DFT results

When ZrTe (P-6m2) is measured, the volume is 23.68 Å³/atom (diffraction). Within r²SCAN, WC-type ZrTe is found to have an atomic volume of 24.3 A^3/atom.

Within PBEsol, GaAl3P2As2 (space group Amm2) is found to have an atomic volume of 21.6 A^3/atom.